DFT results

Calculations on half-Heusler NiScSb with PBEsol yield a Poisson's ratio (Voigt–Reuss–Hill average) of 0.239, a polycrystalline longitudinal elastic wave velocity v_l of 5.571 km s⁻¹, an isotropic aggregate V_S of 3.263 km s⁻¹ and a Debye temperature (elastic) of 408.4 K.
In the lab, unstrained BAs (F-43m) shows a Debye temperature of 668 K (single crystal, calorimetric, low-temperature heat capacity). In the lab, unstrained BAs (cubic, F-43m) shows a Poisson's ratio of 0.22. Calculations on cubic BAs (F-43m) (+4.5% uniaxial strain along [111]) with PBEsol yield a Poisson's ratio (Voigt–Reuss–Hill average) of 0.120, a polycrystalline longitudinal elastic wave velocity v_l of 7.451 km s⁻¹, an isotropic aggregate V_S of 4.895 km s⁻¹ and a Debye temperature (elastic) of 661.4 K.
Experimentally, BN (F-43m) has a Poisson's ratio of 0.121 (cubic, 298 K, isotropic aggregate average from single-crystal elastic constants), a longitudinal speed of sound of 16420 m/s (zincblende, orientational average, from measured elastic moduli), a transverse speed of sound of 11200 m/s (zinc blende, orientational average, inelastic X-ray scattering) and a Debye temperature of 1700 K (zincblende). Calculations on zinc blende boron nitride with PBE yield a Poisson's ratio (Voigt–Reuss–Hill average) of 0.117, a polycrystalline longitudinal elastic wave velocity v_l of 15.94 km s⁻¹, an isotropic aggregate V_S of 10.50 km s⁻¹ and a Debye temperature (elastic) of 1888 K.
With LDA, we obtain for CoBe5 (F-43m) a Poisson's ratio (Voigt–Reuss–Hill average) of 0.156, a polycrystalline longitudinal elastic wave velocity v_l of 9.797 km s⁻¹, an isotropic aggregate V_S of 6.256 km s⁻¹ and a Debye temperature (elastic) of 1038 K.
In experiments on SrO (Fm-3m), the Poisson's ratio is 0.21 (cubic, 293 K, polycrystal average from single-crystal data), the longitudinal speed of sound is 5.771 km/s (rock salt, single crystal, 298 K, Hill average from single-crystal constants, ultrasonic pulse), the transverse speed of sound is 3.423 km/s (rock salt, single crystal, 298 K, Hill average from single-crystal constants, ultrasonic pulse) and the Debye temperature is 437.8 K (rock salt, 298 K, from elastic constants, Hill average of single-crystal elastic constants, ultrasonic pulse). Calculations on rock salt strontium oxide (Fm-3m) with LDA yield a Poisson's ratio (Voigt–Reuss–Hill average) of 0.246, a polycrystalline longitudinal elastic wave velocity v_l of 6.000 km s⁻¹, an isotropic aggregate V_S of 3.483 km s⁻¹ and a Debye temperature (elastic) of 454.4 K.
Experimentally, CsBr (CsCl structure, Pm-3m) has a longitudinal speed of sound of 2.464 km/s (polycrystal, derived from elastic constants and density, VRH average). Experimentally, CsBr (CsCl type, Pm-3m) has a Poisson's ratio of 0.263 (single crystal, 286 K, Hill average of single-crystal constants, ultrasonic pulse) and a transverse speed of sound of 1.413 km/s (single crystal, 286 K, Hill average of single-crystal constants, ultrasonic pulse). Experimentally, CsBr (Pm-3m) has a Debye temperature of 145 K (single crystal). Calculations on NaCl-type cesium bromide with PBEsol yield a Poisson's ratio (Voigt–Reuss–Hill average) of 0.303, a polycrystalline longitudinal elastic wave velocity v_l of 2.306 km s⁻¹, an isotropic aggregate V_S of 1.225 km s⁻¹ and a Debye temperature (elastic) of 113.2 K.
Experimentally, LiF (Fm-3m) has a Poisson's ratio of 0.22 (rocksalt, single crystal), a longitudinal speed of sound of 7.16 km/s, a transverse speed of sound of 4.305 km/s (NaCl structure, polycrystal, derived from elastic constants and density, VRH average) and a Debye temperature of 732 K (calorimetric, low-temperature specific heat). With PBEsol, we obtain for griceite (lithium fluoride) a Poisson's ratio (Voigt–Reuss–Hill average) of 0.209, a polycrystalline longitudinal elastic wave velocity v_l of 7.382 km s⁻¹, an isotropic aggregate V_S of 4.477 km s⁻¹ and a Debye temperature (elastic) of 735.9 K.
In the lab, NaCl (Fm-3m) shows a Poisson's ratio of 0.252 (halite), a longitudinal speed of sound of 4780 m/s, a transverse speed of sound of 2.59 km/s (halite) and a Debye temperature of 297 K. With PBEsol, we obtain for halite (sodium chloride) a Poisson's ratio (Voigt–Reuss–Hill average) of 0.254, a polycrystalline longitudinal elastic wave velocity v_l of 4.575 km s⁻¹, an isotropic aggregate V_S of 2.626 km s⁻¹ and a Debye temperature (elastic) of 310.0 K.
As measured, V3Si (Pm-3n) has a Poisson's ratio of 0.298, a longitudinal speed of sound of 7.116 km/s (ultrasonic), a transverse speed of sound of 3.819 km/s (ultrasonic) and a Debye temperature of 530 K. With PBEsol, we obtain for A15 trivanadium silicide a Poisson's ratio (Voigt–Reuss–Hill average) of 0.421, a polycrystalline longitudinal elastic wave velocity v_l of 6.527 km s⁻¹, an isotropic aggregate V_S of 2.416 km s⁻¹ and a Debye temperature (elastic) of 351.4 K.
Experiment gives TiC (Fm-3m) at ambient pressure a longitudinal speed of sound of 10.09 km/s (ceramic, 96% dense, pulse-echo ultrasonic), a transverse speed of sound of 6.1 km/s (ceramic, 96% dense, pulse-echo ultrasonic) and a Debye temperature of 916 K (single crystal). Experiment gives TiC (face centered cubic, Fm-3m) at ambient pressure a Poisson's ratio of 0.19. With PBEsol, we obtain for rock-salt TiC (Fm-3m) (at 6 GPa) a Poisson's ratio (Voigt–Reuss–Hill average) of 0.223, a polycrystalline longitudinal elastic wave velocity v_l of 10.42 km s⁻¹, an isotropic aggregate V_S of 6.227 km s⁻¹ and a Debye temperature (elastic) of 962.8 K.
When InP (F-43m) is measured, the Poisson's ratio is 0.37 (zincblende, single crystal, 300 K, stress and strain within (111) plane, derived from measured elastic constants, ultrasound velocity), the Knoop hardness is 535 kgf/mm² (zincblende, 300 K), the longitudinal speed of sound is 5.16 km/s, the transverse speed of sound is 3.08 km/s and the Debye temperature is 425 K. Calculations on zinc blende indium phosphide with PBEsol yield a Poisson's ratio (Voigt–Reuss–Hill average) of 0.293, an estimated Vickers hardness (empirical correlation) of 4.837 GPa, a polycrystalline longitudinal elastic wave velocity v_l of 4.792 km s⁻¹, an isotropic aggregate V_S of 2.594 km s⁻¹ and a Debye temperature (elastic) of 293.1 K.
In experiments on unstrained CdF2 (CaF2 type, Fm-3m), the Debye temperature is 317 K (298 K, diffraction, X-ray Debye-Waller factors). In experiments on unstrained CdF2 (fluorite, Fm-3m), the Poisson's ratio is 0.36 (295 K, Hill average of single-crystal constants, ultrasonic pulse), the longitudinal speed of sound is 4.829 km/s (295 K, Hill average of single-crystal constants, ultrasonic pulse) and the transverse speed of sound is 2.274 km/s (295 K, Hill average of single-crystal constants, ultrasonic pulse). Calculations on fluorite cadmium fluoride (Fm-3m) (on the lattice of HgF2) with r2SCAN+rVV10 yield a Poisson's ratio (Voigt–Reuss–Hill average) of 0.346, a polycrystalline longitudinal elastic wave velocity v_l of 4.322 km s⁻¹, an isotropic aggregate V_S of 2.099 km s⁻¹ and a Debye temperature (elastic) of 290.2 K.
With PBEsol, we obtain for TaO (tantalum monoxide) (Pm-3m) a Poisson's ratio (Voigt–Reuss–Hill average) of 0.238, a polycrystalline longitudinal elastic wave velocity v_l of 6.295 km s⁻¹, an isotropic aggregate V_S of 3.690 km s⁻¹ and a Debye temperature (elastic) of 527.8 K.
Calculations on Ca2Pb (dicalcium plumbide) (Fm-3m) with PBEsol yield a Poisson's ratio (Voigt–Reuss–Hill average) of 0.230, a polycrystalline longitudinal elastic wave velocity v_l of 3.598 km s⁻¹, an isotropic aggregate V_S of 2.130 km s⁻¹ and a Debye temperature (elastic) of 213.6 K.
Calculations on zinc-blende BeS (F-43m) with PBE yield a Poisson's ratio (Voigt–Reuss–Hill average) of 0.211, a polycrystalline longitudinal elastic wave velocity v_l of 8.774 km s⁻¹, an isotropic aggregate V_S of 5.308 km s⁻¹ and a Debye temperature (elastic) of 716.4 K.
Calculations on Hf4CN3 (Pm-3m) with PBEsol yield a Poisson's ratio (Voigt–Reuss–Hill average) of 0.225, a polycrystalline longitudinal elastic wave velocity v_l of 6.244 km s⁻¹, an isotropic aggregate V_S of 3.720 km s⁻¹ and a Debye temperature (elastic) of 541.8 K.
As measured, CdTe (F-43m) has a Poisson's ratio of 0.41 (zincblende), a longitudinal speed of sound of 3.4 km/s (zincblende, 300 K), a transverse speed of sound of 1.7 km/s (zincblende, 300 K) and a Debye temperature of 158 K (sphalerite, best fit to thermal property data). Calculations on zinc blende cadmium telluride with PBEsol yield a Poisson's ratio (Voigt–Reuss–Hill average) of 0.348, a polycrystalline longitudinal elastic wave velocity v_l of 3.216 km s⁻¹, an isotropic aggregate V_S of 1.552 km s⁻¹ and a Debye temperature (elastic) of 160.0 K.
Calculations on B2 WMo (Pm-3m) with PBEsol yield a Poisson's ratio (Voigt–Reuss–Hill average) of 0.297, a polycrystalline longitudinal elastic wave velocity v_l of 5.743 km s⁻¹, an isotropic aggregate V_S of 3.087 km s⁻¹ and a Debye temperature (elastic) of 411.7 K.
In experiments on KF (Fm-3m), the Poisson's ratio is 0.275 (isotropic average of measured elastic constants), the longitudinal speed of sound is 4.618 km/s (rock salt, 295 K, Hill average of single-crystal constants, ultrasonic pulse), the transverse speed of sound is 2.587 km/s (298 K) and the Debye temperature is 335.9 K (from elastic constants, ultrasonic elastic constants at low temperature). Calculations on carobbiite (potassium fluoride) with PBEsol yield a Poisson's ratio (Voigt–Reuss–Hill average) of 0.271, a polycrystalline longitudinal elastic wave velocity v_l of 4.750 km s⁻¹, an isotropic aggregate V_S of 2.663 km s⁻¹ and a Debye temperature (elastic) of 332.4 K.
In experiments on KTaO3 (Pm-3m) at ambient pressure, the Poisson's ratio is 0.27 and the Debye temperature is 311 K (single crystal). Calculations on cubic potassium tantalate (at 4 GPa) with PBEsol yield a Poisson's ratio (Voigt–Reuss–Hill average) of 0.248, a polycrystalline longitudinal elastic wave velocity v_l of 7.491 km s⁻¹, an isotropic aggregate V_S of 4.336 km s⁻¹ and a Debye temperature (elastic) of 617.9 K.
With PBEsol, we obtain for BeTe (beryllium telluride) (F-43m) (+1% uniaxial strain along [111]) a Poisson's ratio (Voigt–Reuss–Hill average) of 0.220, a polycrystalline longitudinal elastic wave velocity v_l of 4.724 km s⁻¹, an isotropic aggregate V_S of 2.831 km s⁻¹ and a Debye temperature (elastic) of 331.8 K.
Calculations on B2 RhAl (Pm-3m) with PET-OMAD-S (machine-learned potential) yield a Poisson's ratio (Voigt–Reuss–Hill average) of 0.278, a polycrystalline longitudinal elastic wave velocity v_l of 6.257 km s⁻¹, an isotropic aggregate V_S of 3.469 km s⁻¹ and a Debye temperature (elastic) of 488.1 K.
Calculations on L12 Tl3La with PBEsol yield a Poisson's ratio (Voigt–Reuss–Hill average) of 0.304, a polycrystalline longitudinal elastic wave velocity v_l of 2.772 km s⁻¹, an isotropic aggregate V_S of 1.470 km s⁻¹ and a Debye temperature (elastic) of 162.0 K.
With PBEsol, we obtain for B2 OsZr a Poisson's ratio (Voigt–Reuss–Hill average) of 0.294, a polycrystalline longitudinal elastic wave velocity v_l of 5.231 km s⁻¹, an isotropic aggregate V_S of 2.825 km s⁻¹ and a Debye temperature (elastic) of 364.1 K.